Calculated properties

[GGA-PBEsol] CsKS (F-43m): bulk modulus = 18 GPa
[rMS-RPBEl] Y₂Ti₃MnAl₄C₂ (Fmmm) (remark: not the ground state): net moment = 0.20 μB/atom
[DFT-LDA] CuIn (P6₃/mmc), +3% [1-100] uniaxial strain, lateral dimensions fixed: lowest optical phonon at the zone centre (negative if imaginary) = 103.8 cm⁻¹
[r²SCAN] MgBeZn4S6 (P3m1) (remark: without LO-TO splitting): top optical phonon = 606 cm-1
[MACE-MPA-0 (machine-learned potential)] ordered Si₁.₅Ge₀.₅C (Imm2): elastic Debye temperature = 600.8 K
[r²SCAN] LaY2NC2 (P-3m1): density of states within about 0.2 eV of the Fermi level = 1.040 states/eV per atom
[BEEF-vdW] Ni₃N (P6₃22): density of states within about 0.2 eV of the Fermi level = 0.650 states/eV per atom
[optPBE-vdW] MnAl (Pm-3m), +1.6% (110) biaxial strain: volume = 13.0 Å³/atom
[HSE] Ga2B4As3Sb3 (P3m1), +1% biaxial strain in the (0001) plane: volume = 19.1 Å³/atom
[DFT-LDA] BiSbTe₂S (P2/m): calculated band gap = 0.00 eV
[HSE] ZrSi₅C₆ (R3): calculated band gap = 1.96 eV
[DFT-LDA] ordered Ba₀.₅Sr₀.₅Rh₂GeAs (Amm2): density of states within about 0.4 eV of the Fermi level = 0.477 states/eV per atom
[r²SCAN] MgCuZnCdSe4 (I-4), at 4 GPa: density of states within about 0.2 eV of the Fermi level = 0.624 states/eV per atom
[rVV10] AsPO₂F₆ (P-1), 4 GPa: lowest optical phonon at the zone centre (negative if imaginary) = 56.66 cm⁻¹
[WC] LaPd₂B₂C (I4/mmm): calculated band gap = 0.00 eV; vs measured: band gap = 0 eV (LuNi2B2C type, a metal, no gap)
[DFT-LDA] Zn₃WN₄ (I-42m), -3% (100) biaxial strain, out-of-plane dimension fixed: calculated band gap = 2.19 eV; vs measured: unstrained Zn3WN4 (Pmn21): band gap = 4.0 eV (powder, diffuse reflectance)
[N12] LuCoC₂ (Amm2): volume = 11.0 Å³/atom
[GGA-PBEsol] HgZn3S4 (P-43m) (remark: doubtful): mean electronic relative permittivity = 6.997, long-wavelength refractive index (mean over directions) = 2.645
[r2SCAN+D3(BJ)] In₂GaTeSe₂ (P3m1), uniaxially strained by +0.8% along [11-20]: volume = 29.9 Å³/atom
[r2SCAN+D3(BJ)-ATM] MgAl₂SeS₃ (Cm): energy of formation = -1.36 eV/atom
[GGA-PBEsol] Ga₅AlP₄Sb₂ (Pmm2): volume = 22.7 Å³/atom
[r²SCAN] monoclinic HfO₂ (P2₁/c), 4 GPa: elastic Debye temperature = 483.0 K; vs measured: HfO2 (P21/c) at ambient pressure: Debye temperature = 484 K (polycrystal, from elastic constants, from sonic-resonance elastic moduli)
[GGA-PBEsol] Ca₄BiTe₂Cl (I4/mmm) (remark: doubtful): mean electron mass = 0.36 m_e
[SevenNet-0 (machine-learned potential)] PtPbBiO6 (P312), +1.2% biaxial strain in the (0001) plane (remark: without LO-TO splitting): top optical phonon = 512 cm-1
[DFT-LDA] TiAuCuZn (F-43m): calculated band gap = 0.00 eV
[MN12-L] Rh₅Pt (P4/mmm), using the Pd₅Pt cell parameters: density of states within about 0.2 eV of the Fermi level = 1.252 states/eV per atom
[GGA-PBEsol] HfSiGe₂O₈ (Cmmm): calculated smallest direct gap = 2.264 eV
[HSE12s] Ti2Ge (P4/nmm): volume = 16.1 Å³/atom
[MACE-MPA-0 (machine-learned potential)] CsNa₂Bi (Pmmn): shear modulus (Hill average) = 6.07 GPa, Young's modulus (Hill average) = 15.27 GPa, Poisson's ratio (Hill average) = 0.259, longitudinal speed of sound in a polycrystal = 2.191 km/s, transverse speed of sound in a polycrystal = 1.250 km/s, elastic Debye temperature = 119.5 K
[r2SCAN+SOC] VRuIrGa (F-43m), 4.5 GPa: calculated band gap = 0.00 eV
[GGA-PBEsol] zinc-blende ZnSe (F-43m), uniaxially strained by +1% along [110]: lowest optical phonon at the zone centre (negative if imaginary) = 207.1 cm⁻¹, mean lattice thermal conductivity at 300 K = 19.06 W/(m K), mean lattice thermal conductivity at 300 K with a single isotope of each element = 20.06 W/(m K); vs measured: unstrained ZnSe (cubic, F-43m): thermal conductivity = 18 W/(m K) (single crystal)
[r²SCAN] SiS₂ (Fdd2): volume = 25.7 Å³/atom; vs measured: SiS2 (I-42d): volume = 21.34 Å³/atom (diffraction)